First-principles data

When TaAg₃S₄ in P4̄3m is calculated with DD-r2SCANH with spin-orbit coupling, the calculated energy gap is 3.44 eV. When PdICl in Pca2₁ is calculated with HSE, the calculated energy gap is 1.25 eV. We ran HSE on Sr₂H₃I in P3̄m1 and found that its calculated energy gap is 3.00 eV. When Pt₃CdO₆ in Cmmm is calculated with HSE, the calculated energy gap is 1.24 eV. When CsBeF3 in Cmc21 is calculated with DD-r2SCANH with spin-orbit coupling, the calculated energy gap is 12.62 eV. When rutile-type vanadium(II) fluoride is calculated with r2SCAN+U, the calculated energy gap is 2.57 eV. When AlLi₃P₂ in I4̄2d is calculated with DD-RSH-CAM, the calculated energy gap is 2.42 eV. In the lab, AlLi3P2 (orthorhombic, Cmce) shows a band gap of 2.75 eV (approximate value). When Zn₂TlRbF₆ in Fm3̄m is calculated with HSEsol, the calculated energy gap is 5.65 eV. We ran HSE on K2Ga2Te3 in C2/m and found that its calculated energy gap is 1.80 eV. When beta-sodium metavanadate in Pnma is calculated with HSE, the calculated energy gap is 4.66 eV. In the lab, NaVO3 (C2/c) shows a band gap of 3.1 eV (powder, 295 K, diffuse reflectance). When CdNaRbSe₂ in P3m1 is calculated with r2SCAN+rVV10, the calculated energy gap is 1.13 eV. We ran r²SCAN on La₂RbBr₄Cl in I4/mcm and found that its calculated energy gap is 0.35 eV. We ran HSE on Ac₄O₅Te in I4̄ and found that its calculated energy gap is 2.90 eV. When La2MgAl3 in P63/mmc is calculated with r²SCAN, the calculated energy gap is 0.00 eV. We ran r2SCAN+D4 on AlN₂Cl₃ in P6₃mc and found that its calculated energy gap is 4.10 eV. We ran HSE on SnFr₄Po₂Se in C2/c and found that its calculated energy gap is 2.04 eV.